DFT results

We ran r2SCAN+rVV10 on I₃SnSr₂ [P-3m1, #164] and found that its G-modulus is 8 GPa and its modulus of elasticity in tension is 22 GPa.

When Fe₃O₈Re [C2, #5] is calculated with DFT (r2SCAN), the G-modulus is 47 GPa and the modulus of elasticity in tension is 119 GPa.

We ran r2SCAN+rVV10 on O₆Tl₂W [P321, #150] and found that its G-modulus is 29 GPa and its modulus of elasticity in tension is 80 GPa.

We ran DFT (r2SCAN) on LiN₃Si₂ [Cmc2₁, #36] and found that its G-modulus is 132 GPa and its modulus of elasticity in tension is 314 GPa.

When AlCoFe₂In₃O₁₀ [P2/m, #10] is calculated with r2SCAN+U, the G-modulus is 73 GPa and the modulus of elasticity in tension is 194 GPa.

When LiFeP2O7 [P-1] is calculated with r2SCAN+U, the G-modulus is 85 GPa and the modulus of elasticity in tension is 211 GPa.

We ran DFT (r2SCAN) on CMn₂Ti₃V [Fd-3m, #227] and found that its G-modulus is 84 GPa and its modulus of elasticity in tension is 207 GPa.

When Co₂MnSi₅Y₂ [C2/c, #15] is calculated with DFT (r2SCAN), the G-modulus is 94 GPa and the modulus of elasticity in tension is 230 GPa.

When AlInSb₂ [P-4m2, #115] is calculated with r2SCAN+rVV10, the G-modulus is 27 GPa and the modulus of elasticity in tension is 68 GPa.

When GaTi₂V [P4/mmm, #123] is calculated with DFT (r2SCAN), the G-modulus is 53 GPa and the modulus of elasticity in tension is 139 GPa.

We ran r2SCAN+U on C₂ClCoNa₃O₆ [Fd-3, #203] and found that its G-modulus is 31 GPa and its modulus of elasticity in tension is 77 GPa.

When Bi₂Ga₄Sb₂Sr [P-3m1, #164] is calculated with r2SCAN+rVV10, the G-modulus is 27 GPa and the modulus of elasticity in tension is 69 GPa.

When BaNiFe10TcO19 [P63mc] is calculated with DFT (r2SCAN), the G-modulus is 77 GPa and the modulus of elasticity in tension is 201 GPa.

We ran r2SCAN+rVV10 on AsOs₂Sc [Fm-3m, #225] and found that its G-modulus is 71 GPa and its modulus of elasticity in tension is 193 GPa.

We ran DFT (r2SCAN) on CNRe [P-3m1, #164] and found that its G-modulus is 235 GPa and its modulus of elasticity in tension is 585 GPa.

We ran DFT (r2SCAN) on GaTi₄V [P2₁/m, #11] and found that its G-modulus is 49.6 GPa and its modulus of elasticity in tension is 130 GPa.

We ran DFT (r2SCAN) on Ag₂CsF₆ [P4/m, #83] and found that its G-modulus is 20 GPa and its modulus of elasticity in tension is 52 GPa.

When BrCl₅Mo₂O₂ [P2₁, #4] is calculated with r2SCAN+U+rVV10, the G-modulus is 7 GPa and the modulus of elasticity in tension is 17 GPa.

We ran DFT (r2SCAN) on Ti4Nb3Sn [Im-3m] and found that its G-modulus is 39 GPa and its modulus of elasticity in tension is 107 GPa.

When BaLu₂Se₄ [Pnma, #62] is calculated with DFT (r2SCAN), the G-modulus is 33 GPa and the modulus of elasticity in tension is 83 GPa.

When NiO₆Sb₂ [P4₂/mnm, #136] is calculated with r2SCAN+U, the G-modulus is 103 GPa and the modulus of elasticity in tension is 263 GPa.

We ran DFT (r2SCAN) on Pt₆ScZr [R-3m, #166] and found that its G-modulus is 105 GPa and its modulus of elasticity in tension is 273 GPa.

We ran DFT (r2SCAN) on MoN₂V [P6₃/mmc, #194] (nonmagnetic calculation) and found that its G-modulus is 276 GPa and its modulus of elasticity in tension is 661 GPa.

We ran DFT (r2SCAN) on CN₂Ti₆ [P4₂/mnm, #136] and found that its G-modulus is 131 GPa and its modulus of elasticity in tension is 326 GPa.

When Ba₂NbO₆Rh [Fm-3m, #225] is calculated with DFT (r2SCAN), the G-modulus is 99 GPa and the modulus of elasticity in tension is 250 GPa.

When MnN₃Th [Pm-3m, #221] is calculated with DFT (PBEsol), the G-modulus is 87 GPa and the modulus of elasticity in tension is 235 GPa.

When Al₈Fe₄La [I4/mmm, #139] is calculated with DFT (r2SCAN), the G-modulus is 80 GPa and the modulus of elasticity in tension is 192 GPa.

We ran DFT (r2SCAN) on Ir₅Os₂Re₂Ru₃ [Amm2, #38] and found that its G-modulus is 223 GPa and its modulus of elasticity in tension is 562 GPa.

We ran r2SCAN+U on Fe₂O₃ [P4₁22, #91] and found that its G-modulus is 68 GPa and its modulus of elasticity in tension is 180 GPa. As measured, Fe2O3 (R-3c) has a Young's modulus of 228 GPa (298 K). As measured, Fe2O3 (hematite, R-3c) has a shear modulus of 92.8 GPa (298 K).

When Bi₂CuO₄ [P4/ncc, #130] is calculated with r2SCAN+U, the G-modulus is 28 GPa and the modulus of elasticity in tension is 72 GPa.

When CoSb₂Sc₃Zr₃ [P-62m, #189] is calculated with DFT (PBEsol), the G-modulus is 43 GPa and the modulus of elasticity in tension is 113 GPa.

We ran DFT (r2SCAN) on CoRuSi₂ [P2₁, #4] and found that its G-modulus is 121 GPa and its modulus of elasticity in tension is 306 GPa.